Calculated properties

formula & space group & system & experimental value & method & remark & result \\
\hline
CaPbTe₂ & #123 & neutral point defect Hᵢ, 32-atom cell, chemical potentials of the pure elements & - & TPSS & doubtful: it includes the strain energy of another functional's geometry & E_form 1.56 eV \\
alpha-NaFeO2-type KBiS₂ & - & point defect Cl_S, 1-in-14 replacement & undoped KBiS2 (R-3m): band gap 1.55 eV (powder, diffuse reflectance) & HSE06 & - & theoretical largest energy gap near the Fermi level 1.662 eV; theoretical HOMO-LUMO gap 0.000 eV; maximum spin magnetic moment on a single atom 0.070 Bohr magnetons \\
FeCoPtNi & #47 & - & - & PW91 & - & N(E) within ~0.4 eV of EF 0.809 states/eV per atom; DOS spin polarization near EF -37.12 %; maximum spin magnetic moment on a single atom 2.829 Bohr magnetons \\
(010) InGaN₂ surface & #166 & 4.8 Å thick film & - & PBE & - & average nearest-neighbour interatomic distance 2.156 Å; slab thickness d between the centres of the outermost atoms 3.432 Å; shortest nearest-neighbor distance 2.100 Å \\
(112̄0) TlIn surface & #166 & 7.0 Å thick film & bulk TlIn (phase not stated): band gap 0 eV (a metal, no gap) & r²SCAN & - & theoretical bandgap 0.00 eV \\
GaInO₃ & #155 & - & - & r²SCAN & - & E_form -1.93 eV/atom \\
Ge₈SSe₅Te₂ & #6 & - & - & GLLB-SC & - & hole effective mass (harmonic mean over directions) 0.463 mₑ \\
AlP & Imm2 & neutral P vacancy, under -1% of biaxial strain in the (110) plane, 32-atom cell, Al-rich & - & MACE-MPA-0 (machine-learned potential) & - & E_form 2.01 eV \\
(112̄0) CuPt-ordered In₂PAs surface & #160 & 8.4 Å thick film & - & PBEsol & - & ionization potential 5.07 eV \\
Mo₄TeSeS₆ & - & two-dimensional (2D) nanosheet & - & GFN1-xTB (tight binding) & - & electron band mass 0.58 mₑ \\
(112̄0) Cd₂SSe surface & #160 & 4.2 Å thick film & - & PET-OMat-S (machine-learned potential) & - & specific surface energy 0.24 J m⁻² \\
rutile-type RhO₂ & - & neutral point defect Bᵢ, cell size N_atoms = 24 & - & PBE & doubtful: the average over energy may be far from the value at the Fermi level itself, and can even change the other way & N(E) within ~0.4 eV of EF 0.483 states/eV per atom \\
InGaAl₄P₆ & #21 & - & - & PBEsol & - & unit cell dimension a 5.538 Å; b lattice parameter 16.54 Å; unit cell dimension c 5.538 Å \\
CoGa₂O₄ & #227 & neutral point defect Liᵢ, cell size N_atoms = 28 & - & HSE06 & - & theoretical HOMO-LUMO gap 1.157 eV; total spin magnetic moment of the cell 1 Bohr magnetons; maximum spin magnetic moment on a single atom 2.689 Bohr magnetons \\
(010) SiO₂ surface & #33 & 14.2 Å thick film & bulk SiO2 (P42/mnm): optical gap 8.75 eV (single crystal, 290 K, optical absorption threshold) & HSEsol & - & theoretical lowest direct bandgap 5.381 eV \\
In₂GaAlP₄ & #156 & point defect Hg_Al, 1-in-4 replacement & - & r²SCAN & doubtful: it includes the strain energy of another functional's geometry & substitution energy 2.42 eV \\
(100) ZrTiCoSi₂ surface & #119 & 7.5 Å thick film & - & revPBE & - & N(E) within ~0.2 eV of EF 0.679 states/eV per atom; DOS spin polarization near EF -16.36 %; maximum spin magnetic moment on a single atom 0.775 Bohr magnetons \\
(101) MnSi₂ surface & #140 & 3.6 Å thick film & - & PW91 & doubtful & workfunction 4.70 eV \\
Mn₃Ir & #194 & - & - & PBEsol & - & N(E) within ~0.2 eV of EF 1.062 states/eV per atom \\
Ta₃Nb₄VN₈ & #8 & neutral point defect Va_Nb (site 3 of 4), cell size N_atoms = 32 & - & r²SCAN & - & N(E) within ~0.4 eV of EF 0.215 states/eV per atom \\
(110) NiCu₅ surface & #123 & 7.1 Å thick film & - & PBE & - & workfunction 4.69 eV \\
Mg₃CdH₆F₂ & #38 & - & - & PBEsol & - & electron band mass 0.50 mₑ \\
InAl₂GaSb₄ & #25 & - & - & MACE-MPA-0 (machine-learned potential) & - & atomic volume 31.3 A^3/atom \\
CrB-type YGe & - & - & - & PBE & - & atomic volume 22.9 A^3/atom \\